SnHgS$_{2}$(11$\bar{2}$0) surface [P$\bar{3}$m1, trigonal], d$_{slab}$ = 7.3 Å / TM / electron affinity χ: 3.94 eV
Mn$_{4}$CoCu$_{7}$Al$_{4}$ [P$\bar{4}$3m, cubic] / PBEsol+DMFT / largest paramagnetic-state d-shell local moment at long times: 3.245 Bohr magnetons / maximum instantaneous local moment of a d shell: 3.441 Bohr magnetons
Ti$_{3}$Ni$_{4}$Ge$_{4}$ [Immm, orthorhombic] / r²SCAN / theoretical density: 7.370 g/cm^3 / average nearest-neighbour interatomic distance: 2.422 Å / a: 3.778 Å / unit cell dimension b: 6.434 Å / unit cell dimension c: 12.40 Å / mean Ti–neighbor distance (6 nearest neighbors): 2.733 Å
AgAlTe2 [I-42d], Ti substituting for Al, 10% Ti / PBEsol+DMFT / largest paramagnetic-state d-shell local moment at long times: 1.111 Bohr magnetons / maximum instantaneous local moment of a d shell: 1.650 Bohr magnetons
Zr$_{2}$TiGeO$_{8}$ [Cmmm, orthorhombic], $\mathrm{P_{O}}$ center (next to 1 Ge and 2 Zr), sublattice concentration 1/32 / r²SCAN+D3(BJ) (remark: doubtful: it includes the strain energy of another functional's geometry) / energy of substitution: 7.45 eV
Ti$_{3}$In [P4/mmm, tetragonal] / HSE06 / volume per atom: 18.0 Å^3/atom
Ti$_{3}$Ge [Cmcm, orthorhombic] / PBEsol / density of states N(E) averaged over approximately E$_{F}$ ± 0.2 eV: 0.932 states/eV per atom / polycrystalline shear modulus in the Voigt-Reuss-Hill approximation: 60.93 GPa / VRH-averaged elastic modulus E: 158.7 GPa / ν$_{VRH}$: 0.302 / longitudinal wave velocity of the polycrystalline aggregate: 6.099 km s⁻¹ / polycrystalline transverse sound velocity: 3.247 km s⁻¹
ScRhCoIn [F$\bar{4}$3m, cubic], neutral $\mathrm{V_{Co}}$ center, supercell of 32 atoms / r²SCAN+rVV10 / density of states N(E) averaged over approximately E$_{F}$ ± 0.4 eV: 0.438 states/eV per atom
SrLaGa2 [P-1], In substituting for Ga (8-fold site), 1 in 16 / vdW-DF2 (remark: doubtful: it includes the strain energy of another functional's geometry) / energy of substitution: 0.22 eV
PbCd$_{3}$Se$_{2}$S$_{2}$ [Cm, monoclinic] / HSE06 / polycrystalline shear modulus in the Voigt-Reuss-Hill approximation: 10.28 GPa / VRH-averaged elastic modulus E: 27.81 GPa / alloy formation enthalpy from the Cm parent compounds PbCd$_{3}$S$_{4}$ and PbCd$_{3}$Se$_{4}$: -11.94 meV/atom / ν$_{VRH}$: 0.352 / longitudinal wave velocity of the polycrystalline aggregate: 2.834 km s⁻¹ / polycrystalline transverse sound velocity: 1.355 km s⁻¹
ZnGaAsS [R3m, rhombohedral], $\mathrm{Ge_{Ga}}$ center, sublattice concentration 1/13 / N12 (remark: doubtful: it includes the strain energy of another functional's geometry) / energy of substitution: 1.53 eV
CrB-type YSi, $\mathrm{Sc_{Y}}$ center, sublattice concentration 1/16 / r²SCAN / a: 4.267 Å / unit cell dimension b: 10.53 Å / unit cell dimension c: 3.829 Å / average distance from the dopant site to its 7 nearest neighbors: 2.956 Å / relative change in volume per atom: -0.997 %
ZrNbB$_{2}$ [C2, monoclinic], $\mathrm{N_{B}}$ center (9-fold site), sublattice concentration 1/14 / HSE06 / energy of substitution: 1.39 eV
Cu$_{3}$AsS$_{4}$ [P$\bar{4}$3m, cubic], $\mathrm{Co_{Cu}}$ center, sublattice concentration 1/12 / LDA (remark: doubtful: it includes the strain energy of another functional's geometry) / energy of substitution: 0.14 eV
CdHg$_{3}$ZnTe$_{5}$ [R3m, rhombohedral], $\mathrm{Sb_{Te}}$ center (site 4 of 5), sublattice concentration 1/20 / SG4 / calculated E$_{gap}$ (HOMO-LUMO): 0.000 eV
Sc2CuSi3 [Fmmm], Pt substituting for Cu, 1 in 6 / PBEsol / energy of substitution: -1.22 eV
LaCN$_{2}$F(100) surface [Cmcm, orthorhombic], d$_{slab}$ = 7.7 Å / optPBE-vdW / electron affinity χ: 2.21 eV
BaPt4As6 [C2/c] / MN12-L / calculated largest gap near E$_{F}$: 0.531 eV / calculated E$_{gap}$ (HOMO-LUMO): 0.531 eV
SnSiGe$_{2}$(110) surface [Imm2, orthorhombic], 11.8-Å-thick slab passivated with hydrogen / r²SCAN / excess energy per unit surface area vs. the bulk and free H$_{2}$ molecules: 0.313 J/m²
CdZnTe2 [P3m1] / LDA / elastic constant C$_{44}$: 13.88 GPa / ν$_{VRH}$: 0.351 / longitudinal wave velocity of the polycrystalline aggregate: 3.512 km s⁻¹ / polycrystalline transverse sound velocity: 1.684 km s⁻¹ / Debye temperature from elastic constants: 180.5 K
CsAsH [C2/m], (010) surface, 5.6 Å film / HSEsol / calculated E$_{g}$^dir: 1.331 eV
MnCo$_{2}$Ga$_{4}$ [P4/mmm, tetragonal], neutral $\mathrm{B_{i}}$ center, pure-element reservoirs, 28-atom supercell / PBEsol (remark: doubtful: it relaxed to a cell whose proportions differ from the given one's by over 8%) / energy of formation: 1.52 eV
HfNb$_{4}$N$_{5}$(100) surface [I4/m, tetragonal], d$_{slab}$ = 10.5 Å / r²SCAN+SOC / calculated energy gap: 0.00 eV
elpasolite Cs$_{2}$NaCeCl$_{6}$ / HSE06 (remark: doubtful) / calculated largest gap near E$_{F}$: 4.807 eV [experimental value: Cs2NaCeCl6 (Fm-3m): optical gap 3.52 eV (nanostructure, UV-vis absorption)]
Ti8Ge4AlSnPb2 [C2/m] / HSE06 / formation energy from the elements: -0.24 eV atom⁻¹
Sn4Ge4SeS7 [P1] / r²SCAN+rVV10 / m$_{e}$*: 0.35 m_0
KSnF3 [R-3], (10-11) surface, 16.0 Å film / LDA / electron affinity χ: 1.53 eV
LaPtBN(100) surface [P4/nmm, tetragonal], d$_{slab}$ = 3.8 Å / r²SCAN+SOC (remark: doubtful: it includes the strain energy of another functional's geometry) / surface energy γ: 1.45 J/m²
FePt3Ni4 [Immm] / r²SCAN / net magnetic moment μ: 0.96 μB per atom
YRu2Zn2C [P4/mmm] / HISS / density of states N(E) averaged over approximately E$_{F}$ ± 0.4 eV: 0.316 states/eV per atom
CaMnSb$_{2}$ [P4/nmm, tetragonal], neutral $\mathrm{Mn_{Sb}}$ center (4-fold site), supercell of 32 atoms / r²SCAN+rVV10 (remark: not the ground state) / spin polarization ratio near the Fermi energy: -8.01 % / maximum spin magnetic moment on a single atom: 4.389 Bohr magnetons
Ni$_{7}$Au$_{2}$ [P$\bar{3}$1m, trigonal], neutral $\mathrm{Ni_{Au}}$ center, supercell of 27 atoms / r²SCAN / density of states N(E) averaged over approximately E$_{F}$ ± 0.4 eV: 1.167 states/eV per atom / spin polarization ratio near the Fermi energy: -72.11 % / total spin magnetic moment of the cell: 16.94 Bohr magnetons / maximum spin magnetic moment on a single atom: 0.862 Bohr magnetons